First-principles data

ZrSiC2 in P3m1 was studied in MACE-MPA-0 (machine-learned potential), where its volume equals 13 Å³ per atom. In experiments on unstrained Ta0.5Nb0.5 (alloy, Im-3m), the resistivity is 16.66 μΩ cm (300 K, drawn wire). In experiments on unstrained TaNb (alloy, Im-3m), the electron–phonon coupling constant is 0.708 (by McMillan's formula). ordered Ta0.5Nb0.5 in P4/nmm (constrained to the TaMo lattice) was studied in GGA-PBEsol, where its resistivity from phonons at 300 K (in the basal plane) equals 13.62 μΩ cm, its resistivity from phonons at 300 K (along c) equals 12.86 μΩ cm, its electron-phonon coupling constant λ equals 0.982 and its electrons' mean free path at 300 K equals 3.557 nm. In the lab, unstrained Zn2SrSb2 (P-3m1) shows a volume of 27.06 Å³/atom (diffraction). Within GGA-PBEsol, Zn2SrSb2 in P-3m1 (biaxially strained by +4.5% in the (0001) plane) is found to have a volume of 28 Å³ per atom. Experimentally, unstrained YSe (Fm-3m) has a band gap of 0 eV (a metal, no gap). Within GGA-PBE, NaCl-type YSe (biaxially strained by +1% in the (001) plane) is found to have a computed band gap of 0.0 eV. Within r²SCAN+D3(BJ), GaSrSiH in P3m1 (biaxially strained by -2% in the (0001) plane) is found to have a hole mass (harmonic mean over directions) of 0.206 m_e, an energy relative to the unstrained cell of 9.519 meV/atom and a mean in-plane stress, positive in tension of -4.011 GPa. Experiment gives TaKO3 (Pm-3m) at ambient pressure a smallest direct gap of 4.15 eV (295 K, spectroscopic ellipsometry). cubic perovskite TaKO3 (at a pressure of 20 GPa) was studied in GGA-PBE, where its computed smallest direct gap equals 3.084 eV. Nb2VCN2 in P-6m2 was studied in MACE-MPA-0 (machine-learned potential), where its elastic constant C44 equals 68.69 GPa, its Poisson's ratio (Hill average) equals 0.338, its longitudinal speed of sound in a polycrystal equals 7.609 km/s, its transverse speed of sound in a polycrystal equals 3.767 km/s and its elastic Debye temperature equals 575.8 K. Within HSE06@PBE, Ba2ZnTeO6 in Fm-3m is found to have a computed smallest direct gap of 2.448 eV.